Calculated properties

With DFT (r2SCAN), we obtain for Gd$_{15}$BiO$_{24}$ (gadolinium bismuth oxide) (space group R3) a formation energy of -3.46 eV atom⁻¹. Calculations on Tm$_4$Rh$_7$Ge$_6$ (thulium rhodium germanide) (space group Im-3m) with DFT (r2SCAN) yield a formation energy of -1.04 eV atom⁻¹. Calculations on MgAl$_3$GeN$_5$ (space group Cmc2$_1$) with HSEsol yield a formation energy of -1.22 eV atom⁻¹. With DFT (r2SCAN), we obtain for Mg$_{24}$Zn$_7$RuO$_{32}$ (magnesium zinc ruthenium oxide) (space group Pm-3m) a formation energy of -2.57 eV atom⁻¹. With r2SCAN0, we obtain for Cs3Ta2As4O12Cl (space group P21/m) a formation energy of -2.12 eV atom⁻¹. Calculations on Rb2ZnSnO4 (space group C2221) with DFT (r2SCAN) yield a formation energy of -1.68 eV atom⁻¹. With DFT (r2SCAN), we obtain for LaPaO$_4$ (lanthanum protactinium oxide) (space group I4$_1$/amd) a formation energy of -3.97 eV atom⁻¹. Calculations on LiSiSe2 (space group P-1) with r2SCANh yield a formation energy of -0.88 eV atom⁻¹. Calculations on Sr3PbGa8S16 (space group Fddd) with DFT (r2SCAN) yield a formation energy of -1.24 eV atom⁻¹. With hybrid DFT (HSE06), we obtain for LaNdO$_3$ (lanthanum neodymium oxide) (space group P3m1) a formation energy of -3.47 eV atom⁻¹. With DFT (r2SCAN), we obtain for Ti$_5$V$_2$B$_6$C$_3$ (space group Cmmm) a formation energy of -0.98 eV atom⁻¹. With r2SCAN+rVV10, we obtain for CsLi$_4$AlAs$_2$S (space group Ibam) a formation energy of -1.00 eV atom⁻¹. With DFT (r2SCAN), we obtain for Mg$_3$Ti$_2$O$_7$ (magnesium titanium oxide) (space group Cmc2$_1$) a formation energy of -3.12 eV atom⁻¹. In experiments on BN (hexagonal, P63/mmc), the formation enthalpy is -254.4 kJ/mol (298 K). With r2SCAN+rVV10, we obtain for BN (space group P3m1) a formation energy of -1.38 eV atom⁻¹. Measurements on InN (P63mc) find a formation enthalpy of -17 kJ/mol (298 K, Barin thermochemical tables). Calculations on w-InN with hybrid DFT (HSE06) yield a formation energy of 0.07 eV atom⁻¹. Calculations on CsLaZnTe$_3$ (cesium lanthanum zinc telluride) (space group Cmcm) with r2SCAN+rVV10 yield a formation energy of -1.35 eV atom⁻¹. With DFT (r2SCAN), we obtain for NaZrTi$_6$N$_8$ (sodium zirconium titanium nitride) (space group Fm-3m) a formation energy of -1.67 eV atom⁻¹. With DFT (r2SCAN), we obtain for ScInO$_3$ (scandium indium oxide) (space group R3c) a formation energy of -2.81 eV atom⁻¹. In the lab, LiF (Fm-3m) shows a formation enthalpy of -3.192 eV/atom (298 K). With DFT (r2SCAN), we obtain for LiF (lithium fluoride) (space group P6$_3$/mmc) a formation energy of -3.15 eV atom⁻¹. Calculations on La$_2$Si$_2$O$_7$ (space group P-1) with DFT (r2SCAN) yield a formation energy of -3.43 eV atom⁻¹. With r2SCAN+rVV10, we obtain for CdInF$_3$ (cadmium indium fluoride) (space group Pnma) a formation energy of -2.19 eV atom⁻¹. Calculations on NaTaTeO6 (space group P312) with hybrid DFT (HSE06) yield a formation energy of -1.89 eV atom⁻¹. With DFT (r2SCAN), we obtain for the W-Fe-Pt compound WFePt$_2$ (space group P4/mmm) a formation energy of -0.12 eV atom⁻¹. Calculations on Hf2Sn (space group P63/mmc) with DFT (r2SCAN) yield a formation energy of -0.32 eV atom⁻¹.